[PBEsol+D3(BJ)] Na₈SeS₃ (space group Pm3̄m, #221) (remark: doubtful: it includes the strain energy of another functional's geometry): formation energy = -1.14 eV/atom
[SOGGA] Ga5P2As3 (space group C2): hole mass (harmonic mean over directions) = 0.143 m_e
[optPBE-vdW] Ca4TeSIBr (space group P2/m): formation energy = -1.70 eV/atom
[hybrid DFT (HSE06)] RhAgRb₂H₆ (space group P3̄m1, #164): formation energy = -0.32 eV/atom
[PET-OMAD-S (machine-learned potential)] Re₃C (space group P6̄m2, #187): volume = 12.2 Å³/atom
[AM05] Zn₂Ti₃Ge (space group P4/mmm, #123) (remark: doubtful: it includes the strain energy of another functional's geometry): formation energy = -0.30 eV/atom
[DFT (PBEsol)] NiMgP (space group P6₃/mmc, #194) (remark: without LO-TO splitting): highest zone-center phonon = 413 cm-1
[hybrid DFT (HSE06)] LiNbS3 (space group R3c): calculated smallest direct gap = 1.715 eV
[MACE-MPA-0 (machine-learned potential)] AuLuO₂ (space group R3̄m, #166): formation energy = -2.44 eV/atom
[PET-OMAD-S (machine-learned potential)] TiSi₃C₄ (space group P3m1, #156): lowest optical phonon at the zone centre (negative if imaginary) = 115.8 cm⁻¹, mean lattice thermal conductivity at 300 K = 130.8 W/(m K), lattice thermal conductivity across the c axis at 300 K = 166.6 W/(m K), lattice thermal conductivity along the c axis at 300 K = 59.05 W/(m K), mean lattice thermal conductivity at 300 K with a single isotope of each element = 147.1 W/(m K)
[PET-OMat-S (machine-learned potential)] Pd₆VTiSc₄ (space group C2/m, #12): formation energy = -0.67 eV/atom
[hybrid DFT (HSE06)] TaScBa₂O₆ (space group C2/m, #12): calculated smallest direct gap = 4.673 eV [measured: TaScBa2O6 (Fm-3m): band gap 4.66 eV (powder, diffuse reflectance)]
[HSEsol] Li₃NaH₄Se₄ (space group C2, #5): calculated band gap = 3.72 eV
[hybrid DFT (HSE06)] cubic CaF₂: lowest optical phonon at the zone centre (negative if imaginary) = 250.1 cm⁻¹
[rigid-ion Morse (force field)] Al₂SrGe₂O₈ (space group P3̄, #147): bulk modulus = 80 GPa
[B3LYP] LiZn2GaS4 (space group I-42m): calculated band gap = 4.03 eV
[hybrid DFT (HSE06)] InZn₂AgS₄ (space group I4̄2m, #121): calculated band gap = 2.18 eV [measured: Ag0.5In0.5ZnS2 (alloy): optical gap 1.95 eV (solid solution of ZnS and AgInS2)]
[PET-OMAD-S (machine-learned potential)] ZrSiP2 (space group Pm) (remark: without LO-TO splitting): highest zone-center phonon = 493 cm-1
[DFT-LDA] TlRb₂AsO₄ (space group Imm2, #44): volume = 18.9 Å³/atom
[AM05] Ni₂AuSr₂ (space group Immm, #71): volume = 21.2 Å³/atom
[DFT (PBEsol)] Zn₃HgSTe₃ (space group R3m, #160), using the HgCd₃STe₃ cell parameters: lowest optical phonon at the zone centre (negative if imaginary) = 18.15 cm⁻¹
[r²SCAN+SOC] CuSrO₂ (space group Cmcm, #63), external pressure of 2.5 GPa: volume = 13.9 Å³/atom
[AM05] AuNbTiSc (space group P4mm, #99): density of states within about 0.2 eV of the Fermi level = 1.182 states/eV per atom
[DFT-LDA] inverse Heusler AlCoTi₂: density of states within about 0.2 eV of the Fermi level = 1.068 states/eV per atom, mean Fermi velocity = 1.450 10⁵ m/s, spin polarisation near the Fermi level = 90.62 %, largest spin moment on one atom = 1.366 μB